PBE gives ScCu2AlO4 [C2/m] (remark: doubtful: it includes the strain energy of another functional's geometry) a formation energy of -2.15 eV per atom.
PBEsol predicts that Mn5Co3 [I4/mmm] has a formation energy of 0.00 eV per atom.
r²SCAN predicts that B4PAs2Sb [Pmm2] (remark: doubtful: it includes the strain energy of another functional's geometry) has a formation energy of -0.04 eV per atom.
optB88-vdW predicts that TiSn4S8Se2 [P3m1] (remark: doubtful: it includes the strain energy of another functional's geometry) has a formation energy of -0.59 eV per atom.
PBE predicts that Cr3Si-type Nb3Si has a formation energy of -0.38 eV per atom.
r²SCAN predicts that Y3Au4 [R-3] has a formation energy of -0.95 eV per atom.
PET-MAD-S 1.6 (machine-learned potential) predicts that CsScCl4 [P42/nmc] has a formation energy of -2.34 eV per atom.
PBE+D3 predicts that ordered Ga0.5Al0.5As0.5Sb0.5 [P3m1] has a formation energy of -0.27 eV per atom.
PBE gives TiReS2Se2 [P3m1] (remark: doubtful: it includes the strain energy of another functional's geometry) a formation energy of -0.65 eV per atom.
revPBE predicts that HfTiO4 [P-4m2] (remark: doubtful: it includes the strain energy of another functional's geometry) has a formation energy of -2.96 eV per atom. As measured, HfTiO4 (orthorhombic alpha-PbO2 type, disordered, Pbcn) has a formation enthalpy of -2034 kJ/mol (powder, 298 K, oxide-melt solution calorimetry with tabulated oxide enthalpies).
revTPSS predicts that LiNO3 [R3m] (remark: doubtful: it includes the strain energy of another functional's geometry) has a formation energy of -0.80 eV per atom. Experiment gives LiNO3 (R-3c) a formation enthalpy of -1.001 eV/atom (298 K).
r²SCAN predicts that ordered Sn0.1Ge0.9 [Imm2] has a formation energy of 0.02 eV per atom.